Simulation summary

Mg2GaPN4 [Pmn21, orthorhombic] / DFT-PBEsol / bulk modulus 164 GPa
L10 FePt [P4/mmm, tetragonal] / r²SCAN-L / magnetic moment 1.67 μB per atom; vs observed: net moment 1.7 μB/atom
Ga2AlBN4 [P3m1, trigonal] / PET-OMat-S (machine-learned potential) / bulk modulus 199 GPa
Hf2Ru6C [Fm-3m, cubic] / DFT-r2SCAN / density of states within about 0.2 eV of the Fermi level 0.839 states/eV per atom
Ti6PdCd [Pm-3, cubic] / DFT-PBEsol / bulk modulus 133 GPa
NaAgSe [Cmme, orthorhombic], fixed NaAgS cell / DFT-HSE06 / calculated band gap 2.94 eV
NbTiPd2Cu2Al2 [P-4m2, tetragonal] / DFT-r2SCAN / phonon-limited resistivity at 300 K 44.8 μΩ cm
LiAgBiAsO6 [R3, rhombohedral] / DFT-r2SCAN / density 6.432 g/cm³ / mean distance to the nearest neighbour 1.941 Å / lattice constant a 5.278 Å / mean distance from Ag to its 4 nearest neighbours 2.389 Å / mean distance from Li to its 4 nearest neighbours 2.256 Å
HfTaNiSi3 [Amm2, orthorhombic] / DFT (LDA) / density of states within about 0.2 eV of the Fermi level 0.478 states/eV per atom
Zr2TiRh [P4/mmm, tetragonal] / DFT-HSE06 / volume 18.7 Å³ per atom
HfIr [P4/mmm] / HSE12s / calculated band gap 0.00 eV
SbN2S2 [C2/m, monoclinic] / r²SCAN+D3(BJ) / calculated band gap 0.00 eV
ZnNi2Ga [P4/mmm, tetragonal] / DFT-HSE06 (remark: without LO-TO splitting) / highest zone-center phonon 258 cm⁻¹
Cu2ZnGeSeSTe2 [Cm, monoclinic] / DFT-r2SCAN (remark: without LO-TO splitting) / highest zone-center phonon 301 cm⁻¹
YScInGaN4 [Pm, monoclinic] / PET-MAD-S 1.6 (machine-learned potential) / volume 14.9 Å³ per atom
KRb2Nb3O9 [P3m1, trigonal] / DFT-PBEsol / bulk modulus 114 GPa
β-YAl3 [R-3m] / DFT (LDA) / density of states within about 0.4 eV of the Fermi level 0.350 states/eV per atom
CaCd2P2 [P-3m1, trigonal] / DSH / calculated band gap 1.49 eV; vs observed: band gap 1.58 eV (powder, photoluminescence)
Au2Sn3In [P-6m2, hexagonal] / DFT-PBEsol / formation energy -0.05 eV per atom
K2AlH5 [P4/mmm, tetragonal] / WC / electron effective mass 0.48 electron masses
KLi2VO4 [I-42m, tetragonal] / SOGGA11 (remark: doubtful: it relaxed to a cell whose proportions differ from the given one's by over 8%) / electron effective mass 8.08 electron masses
Cl [R-3m, rhombohedral] / rVV10 (remark: without LO-TO splitting) / highest zone-center phonon 471 cm⁻¹; vs observed: Cl (Cmce): highest zone-centre phonon 540 cm⁻¹ (15 K, Raman spectroscopy)
Cd4SnSSe4 [R3m, rhombohedral] / DFT-r2SCAN (remark: without LO-TO splitting) / highest zone-center phonon 221 cm⁻¹
TaTiRu4Rh2 [P4/mmm, tetragonal] / PET-OMat-S (machine-learned potential) / elastic constant C44 152.0 GPa / Poisson's ratio (Hill average) 0.310 / longitudinal speed of sound in a polycrystal 5.692 km/s / transverse speed of sound in a polycrystal 2.987 km/s / elastic Debye temperature 407.6 K